DFT results

formula	symmetry	case	experimental value	functional	remark	result
Zr4Mn3Fe3Ni2	C2/m	-	-	r²SCAN	-	magnetic moment per atom 1.1 μB per atom
CrSi63	P-43m, #215	-	-	r²SCAN	-	formation energy 0.0 eV/atom
Na3Ge3TaSi2O14	P1, #1	-	-	derived from HSE06, and from the study of self-trapping (r2SCAN, with the carrier's self-interaction removed)	-	calculated energy gap minus the level depth of the self-trapped hole polaron 2.38 eV
WGa2N4	R-3, #148	-	-	r2SCAN+rVV10	-	density 6.61 g cm⁻³; energy above the lowest-energy combination of other phases 118 meV/atom; cohesive energy 5.32 eV/atom
Bi2ZnS4	Fd-3m	-	-	r²SCAN	-	formation energy -0.5 eV/atom
vacancy-ordered double perovskite K2TiCl6	Fm-3m	-	volume 26.08 Å³/atom (diffraction)	r2SCAN+rVV10	-	V/N 25 Å³/atom
NiFeGe	F-43m, #216	elements: metals	-	r²SCAN	-	minimum anti-site pair energy 0.79 eV
Al3ReZr2	P63/mmc, #194	-	-	r²SCAN	-	density 7.15 g cm⁻³; energy above the lowest-energy combination of other phases 10 meV/atom; cohesive energy 5.52 eV/atom; electronic density of states at the Fermi level N(E_F) 0.35 per eV per atom
B8SbAs7 (100)	F-43m, #216	-	-	r²SCAN	may be polar	surface formation energy 1.5 J/m2
TiAuRbO3	Imma, #74	-	-	HSE06	-	calculated minimum direct band gap 4.02 eV; bandgap calculated with spin–orbit coupling (SOC) 3.83 eV; density 4.18 g cm⁻³; energy above the lowest-energy combination of other phases 80 meV/atom
GaFe9 (120)	P4/m, #83	-	-	r²SCAN	-	surface formation energy 2.4 J/m2
CuGe3SbTe	P3m1, #156	-	-	r2SCAN+rVV10	-	magnetic moment per atom 0.0 μB per atom
monoclinic WO3	P21/c	(001) surface, on: cation	-	r2SCAN+U	-	H2O adsorption energy at a metal or metalloid cation site -1.00 eV; NH3 adsorption energy at a metal or metalloid cation site -1.29 eV; H2O adsorption energy minus NH3 adsorption energy on a metal/metalloid cation 0.30 eV
BeMgSe2	Pna21, #33	-	-	r2SCAN+rVV10	-	V/N 21 Å³/atom
ZrHf3C4	Cmmm, #65	-	-	r²SCAN	-	bulk modulus K 242 GPa
RhIn2Ga	P42/mnm	(001) surface	-	r2SCAN+rVV10	-	surface formation energy 1.1 J/m2